SCAN gives Si substituting for N (site 6 of 7) in YSc3Al3N7 (space group R3m) (4.76% Si) a calculated occupied-unoccupied gap of 0.000 eV.
DFT (PBE) gives the (110) facet of B2 AlPd (space group Pm-3m, cubic) (slab thickness = 6.5 Å) a D(E) averaged from about 0.2 eV below to about 0.2 eV above E_F of 0.416 states/eV per atom.
LAK gives a neutral Na vacancy (site 2 of 3) in Na5ReO6 (space group C2/m) (36-atom cell) a calculated max. energy gap near E_F of 2.239 eV and a calculated occupied-unoccupied gap of 0.135 eV.
r2SCAN+rVV10 gives a two-dimensional (2D) nanosheet of ordered Hf0.5Ti0.5Se2 (space group C2/m, monoclinic) (2 layers thick) a VBM depth below vacuum of 5.6 eV.
DFT (PBE) gives the (100) surface of GeSi5 (space group I-4m2) (5.9 Å film, hydrogen-capped) a VBM depth below vacuum of 4.8 eV.
RPBE predicts that Si5CGe4 (space group I-4m2) has a formation energy of 0.3 eV per atom.
PBE+D3(BJ) gives a two-dimensional (2D) nanosheet of β-GaSe (3 layers thick) an electron affinity (EA) of 4.0 eV. When GaSe (phase not stated) is measured, the electron affinity is 3.35 eV.
DFT (PBEsol) gives a N-for-O substitution in barium tungsten oxide (BaWO4) (space group C2/c, monoclinic) (substituted fraction x = 1/16) (remark: doubtful: it relaxed to a cell whose proportions differ from the given one's by over 8%) a net spin magnetic moment per cell of 1 Bohr magnetons and a maximum local spin moment of 0.475 Bohr magnetons.
DFT (PBEsol) gives neutral antisite Sr on the Ca sublattice (14-fold site) in Ca2Sr2Sb2O (space group Imm2, orthorhombic) (calculated in a cell of 35 atoms) an average outward breathing displacement of the defect's nearest neighbours of 0.099 angstrom and a largest atomic shift in the host crystal of 0.103 angstrom.
r2SCAN meta-GGA gives a neutral Cu vacancy defect in strontium copper antimonide (SrCuSb) (space group P63/mmc, hexagonal) (calculated in a cell of 24 atoms) (remark: doubtful: the average over energy may be far from the value at the Fermi level itself, and can even change the other way) a D(E) averaged from about 0.4 eV below to about 0.4 eV above E_F of 0.160 states/eV per atom.
HSE06@PBE predicts that the (110) facet of zinc blende Si0.5Ge0.5 (9.9 Å film with H-terminated surfaces) has a calculated energy gap of 1.7 eV. As measured, Si0.5Ge0.5 (alloy, amorphous) has an optical gap of 1.45 eV (film, hydrogenated a-Si,Ge:H, about 50 at.% Ge, glow discharge, Tauc plot).
MACE-MPA-0 (machine-learned potential) predicts that Ca4Se3SO12 (space group Pm, monoclinic) has a bulk elastic modulus of 65 GPa.
DFT (PBEsol) gives cesium manganese phosphide (CsMn2P2) (space group I4/mmm, tetragonal) a lattice constant a of 3.750 angstrom and a lattice parameter c of 14.47 angstrom. Measurements on CsMn2P2 (I4/mmm) find a = 4.098, c = 14.215 Å (diffraction).
DFT (PBE) predicts that the (0001) facet of trigonal Te (slab thickness = 5.9 Å) has an electron affinity (EA) of 5.1 eV. Experiment gives Te (P3121) an electron affinity of 4.44 eV (298 K).
DFT (PBEsol) predicts that Ag2NiSn (space group P4/nmm) has a D(E) averaged from about 0.2 eV below to about 0.2 eV above E_F of 0.440 states/eV per atom.
LAK predicts that diamond-cubic Ge (space group Fd-3m, cubic) has a calculated energy gap of 0.8 eV.
SevenNet-0 (machine-learned potential) gives the (110) facet of thortveitite (Sc2Si2O7) (space group C2/m, monoclinic) (slab thickness = 10.3 Å) a surface formation energy of 0.9 J m⁻².
DFT (PBE) predicts that a neutral Sc vacancy defect in scandium gallium aluminum oxide (ScGaAl2O6) (space group R3, rhombohedral) (calculated in a cell of 40 atoms) has a maximum local spin moment of 0.428 Bohr magnetons.
PBEsol+U gives the (0001) surface of ilmenite NiTiO3 (space group R-3) (13.8 Å film) a VBM depth below vacuum of 7.8 eV.
MACE-MPA-0 (machine-learned potential) gives neutral H in an interstitial position in ordered Hf0.5Ti0.5Te2 (space group P-3m1, trigonal) (24-atom cell, μ_i = μ_i(pure element)) (remark: doubtful: it includes the strain energy of another functional's geometry) a formation enthalpy of 0.2 eV.
DFT (PBE) gives the (001) facet of orthorhombic MoB (slab thickness = 7.7 Å) (remark: doubtful: it includes the strain energy of another functional's geometry) a surface formation energy of 3.5 J m⁻².
DFT (PBEsol) predicts that ordered W0.5Mo0.5O2 (space group Cmmm, orthorhombic) has a formation energy of -2.0 eV per atom.
DFT (PBE) predicts that the (10-10) facet of L11 CuPt (space group R-3m, rhombohedral) (slab thickness = 4.7 Å) has a surface formation energy of 1.8 J m⁻².
AM05 gives a neutral native Sn interstitial in ordered SnSi1.5Ge0.5N4 (space group Pm, monoclinic) (28-atom cell, μ_i = μ_i(pure element)) (remark: doubtful: it includes the strain energy of another functional's geometry) a formation enthalpy of 2.9 eV.
rev-vdW-DF2 predicts that NbTiCN (space group R3m, rhombohedral) has a D(E) averaged from about 0.4 eV below to about 0.4 eV above E_F of 0.349 states/eV per atom.
r2SCAN meta-GGA predicts that icosahedral boron arsenide (B6As) has a calculated E_g^dir of 2.966 eV. When B6As (R-3m) is measured, the smallest direct gap is 3.46 eV (film, room-temperature spectroscopic ellipsometry).
DFT (PBE) predicts that AlInO3 (space group R3c) has an elastic stiffness constant C33 of 239.6 GPa, an elastic stiffness constant C44 of 84.00 GPa, a Hill-averaged Poisson ratio of 0.263, a speed of sound (longitudinal, polycrystalline) of 7.005 km s⁻¹, a transverse sound velocity v_t of the polycrystalline aggregate of 3.974 km s⁻¹ and a θ_D from elastic constants of 599.9 K.
PBE+D4 predicts that the (110) facet of ZB InP (slab thickness = 6.2 Å) has a VBM depth below vacuum of 5.3 eV. In experiments on it, the ionisation energy is 5.69 eV ((110) face, photoelectric threshold).
PBE+D3(BJ) predicts that a neutral Sn vacancy defect (site 3 of 3) in tin zinc oxide (Sn3ZnO4) (space group P-1, triclinic) (calculated in a cell of 32 atoms) has an average outward breathing displacement of the defect's nearest neighbours of 0.169 angstrom and a largest atomic shift in the host crystal of 0.637 angstrom.
DFT (PBEsol) predicts that the (11-20) facet of θ-TaN (space group P-6m2, hexagonal) (slab thickness = 5.9 Å) has a surface formation energy of 3.4 J m⁻².
PET-OMAD-S (machine-learned potential) predicts that ordered K0.5Na0.5Y2CuS4 (space group Amm2, orthorhombic) has a bulk elastic modulus of 55 GPa.
HSE06 hybrid DFT predicts that a two-dimensional (2D) nanosheet of Bi3SbTe6 (space group Cm, monoclinic) (2 layers thick) has a VBM depth below vacuum of 5.1 eV.